{"formula": "Ta2VNbC2", "sg": "P3m1, trigonal", "xc": "revPBE", "volume [Å³ per atom]": 13.5}
{"formula": "hcp lanthanum metal", "sg": "P63/mmc, hexagonal", "case": "at 8 GPa", "xc": "r2SCAN+SOC", "volume [Å³ per atom]": 29.2, "measured": "La (Fm-3m) at ambient pressure: volume = 37.13 Å³/atom (diffraction)"}
{"formula": "GaAl2P3", "sg": "I-4m2, tetragonal", "xc": "PET-MAD-S 1.6 (machine-learned potential)", "volume [Å³ per atom]": 20.4}
{"formula": "Al2BP3", "sg": "P3m1", "xc": "PET-OMAD-S (machine-learned potential)", "volume [Å³ per atom]": 17.4}
{"formula": "delta-titanium dihydride", "case": "at 1.5 GPa", "xc": "MACE-MPA-0 (machine-learned potential)", "volume [Å³ per atom]": 7.0, "measured": "TiH2 (Fm-3m) at ambient pressure: volume = 7.42 Å³/atom (diffraction)"}
{"formula": "Ga2AlPSb2", "sg": "I-4m2, tetragonal", "xc": "DFT (PBEsol)", "volume [Å³ per atom]": 25.8}
{"formula": "Zn2SSe", "sg": "P-4m2", "case": "-2% biaxial strain in the (001) plane", "xc": "DFT (PBE)", "volume [Å³ per atom]": 22.0}
{"formula": "AlSb (aluminium antimonide)", "case": "+3% biaxial strain in the (001) plane", "xc": "PET-OMat-S (machine-learned potential)", "volume [Å³ per atom]": 31.1, "measured": "unstrained AlSb (F-43m): volume = 28.86 Å³/atom (diffraction)"}
{"formula": "ordered Ga0.5Al0.5Sb", "sg": "P-4m2, tetragonal", "case": "-1.2% biaxial strain in the (001) plane", "xc": "rSCAN", "volume [Å³ per atom]": 28.9}
{"formula": "TiN (titanium mononitride)", "xc": "DFT (PBEsol)", "volume [Å³ per atom]": 9.3, "measured": "volume = 9.49 Å³/atom (diffraction)"}
{"formula": "ZrRu3", "sg": "Pm-3m, cubic", "xc": "PW91", "volume [Å³ per atom]": 15.6}
{"formula": "rock-salt HfN", "sg": "Fm-3m", "xc": "r2SCAN meta-GGA", "volume [Å³ per atom]": 11.6, "measured": "volume = 11.53 Å³/atom (diffraction)"}
{"formula": "B11 TiAg", "sg": "P4/nmm, tetragonal", "xc": "revPBE", "volume [Å³ per atom]": 18.0, "measured": "TiAg (P4/mmm): volume = 17.17 Å³/atom (diffraction)"}
{"formula": "Cr3Si", "sg": "Pm-3n", "xc": "DFT-LDA", "volume [Å³ per atom]": 10.9, "measured": "volume = 11.81 Å³/atom (diffraction)"}
{"formula": "ordered Zn0.5Hg0.5Te", "sg": "P-4m2, tetragonal", "xc": "Stillinger-Weber (force field)", "volume [Å³ per atom]": 30.9}
{"formula": "spinel magnesium thioindate", "xc": "DFT (PBEsol)", "volume [Å³ per atom]": 22.2, "measured": "volume = 21.80 Å³/atom (diffraction)"}
{"formula": "D03 LaMg3", "xc": "r2SCAN meta-GGA", "volume [Å³ per atom]": 26.2, "measured": "volume = 26.16 Å³/atom (diffraction)"}
{"formula": "AlB3P4", "sg": "P-43m, cubic", "xc": "DFT (PBEsol)", "volume [Å³ per atom]": 13.7}
{"formula": "defect chalcopyrite CdGa2S4", "sg": "I-4", "case": "at 6 GPa", "xc": "PET-OMAD-S (machine-learned potential)", "volume [Å³ per atom]": 19.7, "measured": "CdGa2S4 (I-4) at ambient pressure: volume = 22.37 Å³/atom (diffraction)"}
{"formula": "rutile germanium oxide", "sg": "P42/mnm, tetragonal", "xc": "PET-OMat-S (machine-learned potential)", "volume [Å³ per atom]": 9.8, "measured": "volume = 9.21 Å³/atom (diffraction)"}
{"formula": "Ga2AlN3", "sg": "I-4m2, tetragonal", "xc": "optB88-vdW", "volume [Å³ per atom]": 11.5}
{"formula": "nickeline (nickel monoarsenide)", "case": "at 4 GPa", "xc": "PET-OMAD-S (machine-learned potential)", "volume [Å³ per atom]": 13.6, "measured": "NiAs (P63/mmc) at ambient pressure: volume = 14.07 Å³/atom (diffraction)"}
{"formula": "Mg2FeCl6", "sg": "Fm-3m, cubic", "xc": "DFT (PBEsol)", "remark": "doubtful", "volume [Å³ per atom]": 19.7}
{"formula": "L12 Pt3Zn", "sg": "Pm-3m, cubic", "xc": "r2SCAN meta-GGA", "volume [Å³ per atom]": 14.8, "measured": "volume = 14.75 Å³/atom (diffraction)"}